DFT results

Task: estimate the PBEsol result for full-Heusler Ni2MnSn.
Answer: bulk modulus 163 GPa

Q: What does PET-OMAD-S (machine-learned potential) give for tetragonal Ga4PN2Sb [#121]?
A: The bulk modulus is 98 GPa.

Task: estimate the PET-OMat-S (machine-learned potential) result for TiMoN2 [P3m1].
Answer: bulk modulus 214 GPa

Task: estimate the PET-OMat-S+D3(BJ) (machine-learned potential) result for rhombohedral Mg2AsBr [#160].
Answer: bulk modulus 29 GPa

Task: estimate the SevenNet-l3i5 (machine-learned potential) result for rhombohedral GaBi3Al4O12 [#146].
Answer: bulk modulus 145 GPa

Task: estimate the PET-OMat-S (machine-learned potential) result for AlBO3 [R-3c] (on the lattice of GaBO3).
Answer: bulk modulus 130 GPa
Experiment gives unstrained AlBO3 (R-3c) a bulk modulus of 207.2 GPa (synchrotron powder XRD in a diamond anvil cell at room temperature).

Q: What does LDA give for hexagonal GaBi [#194]?
A: The bulk modulus is 59 GPa.

Task: estimate the PBE result for cubic SnSe [#225] (with the lattice vectors of PbSe).
Answer: bulk modulus 34 GPa
Experiment gives unstrained SnSe (alpha-SnSe, GeS type, orthorhombic Pnma) a bulk modulus of 31.1 GPa (synchrotron powder XRD in DAC).

Q: What does MACE-MPA-0 (machine-learned potential) give for tetragonal CrN [#139]?
A: The bulk modulus is 146 GPa.
In the lab, CrN (Pnma) shows a bulk modulus of 243 GPa (zero-pressure modulus from compression).

Task: estimate the PET-OMat-S+D3(BJ) (machine-learned potential) result for cubic HfOS [#198].
Answer: bulk modulus 147 GPa

Task: estimate the SevenNet-l3i5 (machine-learned potential) result for CsLiTa2O6 [Fm-3m].
Answer: bulk modulus 185 GPa

Q: What does PBE give for Ba3CaH8 [Pm-3m]?
A: The bulk modulus is 31 GPa.

Task: estimate the PET-OMat-S (machine-learned potential) result for Ga2AlSb3 [I-4m2].
Answer: bulk modulus 47 GPa

Task: estimate the SevenNet-l3i5 (machine-learned potential) result for B1 NbC.
Answer: bulk modulus 297 GPa
Measurements on it find a bulk modulus of 296 GPa.

Task: estimate the PET-MAD-S 1.6 (machine-learned potential) result for orthorhombic WMo3N4 [#64].
Answer: bulk modulus 305 GPa

Task: estimate the LDA result for rhombohedral Zn2PBr [#160].
Answer: bulk modulus 46 GPa